Computed values

Q: What does DFT (r2SCAN) give for cubic ScAlW3O12 (space group P2_13, No. 198)?
A: The energy of formation is -2.7 eV per atom.

Q: What does hybrid DFT (HSE06) give for La3Bi5O8I4Cl4 (space group Pmm2)?
A: The calculated least direct gap is 2.78 eV.

Q: What does hybrid DFT (HSE06) give for orthorhombic BaZnOS (space group Cmcm, No. 63)?
A: The calculated least direct gap is 3.65 eV, the calculated band gap with spin-orbit coupling is 3.40 eV, the density is 5.31 g/cm³ and the energy above competing phases is 2 meV/atom.
When it is measured, the band gap is 3.9 eV (powder, diffuse reflectance).

Task: estimate the DFT (r2SCAN) result for orthorhombic Ta2NiRhB2 (space group Pmn2_1, No. 31).
Answer: bulk modulus 292 GPa